Computed values

We ran GAM on SiS2F5 in C2/m and found that its density of states within about 0.2 eV of the Fermi energy is 0.163 states/eV per atom.

When LaOsSi3 in I4mm (-2% equibiaxial strain in (001)) is calculated with r²SCAN, the lowest optical-branch frequency at the BZ center (negative for an imaginary mode) is 125.6 cm-1.

We ran PET-MAD-S 1.6 (machine-learned potential) on Rb2ZnCl4 in I4/mmm and found that its bulk modulus K is 23 GPa.

We ran HSE06 on Pt2B in Pnnm and found that its formation energy per atom is -0.4 eV/atom.

In experiments on TiAl3 (phase not stated), the band gap is 0 eV (metallic, no gap). We ran TM on cubic TiAl3 and found that its computed energy band gap is 0.0 eV.

When ordered Cs0.5Rb0.5HCl2 in I422 is calculated with PBEsol, the bulk modulus K is 13 GPa.

We ran MACE-MPA-0 (machine-learned potential) on TiPdNiSn in F-43m (remark: without LO-TO splitting) and found that its highest phonon wavenumber at q = 0 (without LO–TO splitting) is 181 cm-1.

When Sr2Bi2S5 in C2/m is calculated with r²SCAN+D3(BJ)-ATM, the mean electronic dielectric constant ε∞ is 8.267 and the static refractive index n(0) averaged over directions is 2.875.

When In3Al2P3Sb2 in R3m is calculated with PBEsol, the formation energy per atom is -0.2 eV/atom.

When HfTa3C2As2 in P3m1 is calculated with MACE-MPA-0 (machine-learned potential), the formation energy per atom is -0.7 eV/atom.

We ran r²SCAN on Ga2CS in I-42d (-3.6% equibiaxial strain in (100)) and found that its computed energy band gap is 1.7 eV.

We ran PBEsol on TaCo2P2 in P-3m1 (remark: without LO-TO splitting) and found that its highest phonon wavenumber at q = 0 (without LO–TO splitting) is 448 cm-1.

When tetragonal SiS2 in I-42d ((110) plane strained biaxially by +1.6%, remaining dimensions unchanged) is calculated with HSE06, the computed smallest direct gap is 4.422 eV.

We ran LDA on Sr6AsN in C2/m and found that its density of states within about 0.2 eV of the Fermi energy is 0.718 states/eV per atom.

We ran PBEsol on Ba2NiAgN in P4/mmm and found that its lowest optical-branch frequency at the BZ center (negative for an imaginary mode) is 40.68 cm-1.

When CsRbTl2Hg2S4 in P2 (+1% biaxial strain in the (001) plane) is calculated with mTASK, the computed energy band gap is 3.5 eV.

We ran PET-MAD-S 1.6 (machine-learned potential) on Cs2CaCd2Te4 in C2/m and found that its formation energy per atom is -1.2 eV/atom.

We ran vdW-DF2 on 2H-TaTe2 in P63/mmc and found that its density of states within about 0.2 eV of the Fermi energy is 1.056 states/eV per atom.

We ran PET-OMat-S (machine-learned potential) on Hg2Mn3S2Te3 in R3m (remark: not the ground state) and found that its c44 is 10.04 GPa, its Poisson's ratio (Hill) is 0.367, its polycrystalline P-wave velocity is 3.078 km s⁻¹, its shear sound speed (polycrystalline) is 1.410 km s⁻¹ and its Debye temperature from elastic constants is 153.0 K.

When ordered Mg0.5Zn0.5O in P4/mmm (3/3 superlattice) is calculated with r²SCAN, the calculated density is 5.303 g cm⁻³, the average nearest-neighbor distance ⟨dNN⟩ is 2.102 Å, the a-axis length is 2.996 Å, the cell parameter along the c axis is 12.73 Å, the mean interatomic distance between magnesium and its 6 nearest neighbouring atoms is 2.110 Å and the mean interatomic distance between zinc and its 6 nearest neighbouring atoms is 2.129 Å.

In experiments on BaIn2P2 (P21/m), the volume is 26.92 Å³/atom (90 K, diffraction). We ran LDA on BaIn2P2 in R-3m and found that its volume per atom is 27 Å³/atom.

When unstrained In2O3 (Ia-3) is measured, the band gap is 2.8 eV (indirect). We ran HSE06 on In2O3 in C2/m (-3% uniaxial strain along [100]) and found that its computed energy band gap is 2.2 eV.

We ran HSE06 on Fr2CsAuF6 in Fm-3m and found that its computed energy band gap is 0.0 eV.

When SrMgO2 in I41/amd is calculated with DD-r²SCANH, the computed energy band gap is 6.2 eV.

We ran PET-OMat-S (machine-learned potential) on Nb2WTiC4 in Cm (remark: without LO-TO splitting) and found that its highest phonon wavenumber at q = 0 (without LO–TO splitting) is 607 cm-1.

We ran PET-MAD-S 1.6 (machine-learned potential) on CsRbTe in F-43m and found that its bulk modulus K is 12 GPa.

When Mg2Cd3Te5 in I-4m2 (+0.8% uniaxial strain along [100]) is calculated with r²SCAN, the lowest optical-branch frequency at the BZ center (negative for an imaginary mode) is 30.47 cm-1, the mean electronic dielectric constant ε∞ is 6.313 and the static refractive index n(0) averaged over directions is 2.513.

In experiments on unstrained SrNiF6 (R-3m), the volume is 12.02 Å³/atom (diffraction). We ran PBEsol on SrNiF6 in R-3m (-3% equibiaxial strain in (11-20)) and found that its volume per atom is 12 Å³/atom.

When GeGa4STe6 in P-3m1 is calculated with LDA, the density of states within about 0.4 eV of the Fermi energy is 0.439 states/eV per atom.

When NaGa4 in I4/mmm is calculated with LDA, the formation energy per atom is -0.1 eV/atom.

Experiment gives unstrained TaS2 (2H, P63/mmc) a highest zone-centre phonon of 400 cm⁻¹ (Raman spectroscopy). We ran r²SCAN+D3(BJ) on TaS2 in R-3m (-2.4% strain along [1-100], no Poisson relaxation) (remark: without LO-TO splitting) and found that its highest phonon wavenumber at q = 0 (without LO–TO splitting) is 388 cm-1.

We ran r²SCAN on LaZr2Ir2 in I4/mmm (lattice fixed to that of LaTa2Ir2) and found that its phonon-limited basal-plane resistivity at room temperature is 27.25 uOhm cm, its phonon-limited electrical resistivity ρc at room temperature is 46.40 uOhm cm, its electron-phonon coupling parameter is 0.422 and its mean free path le of conduction electrons at room temperature is 5.374 nm.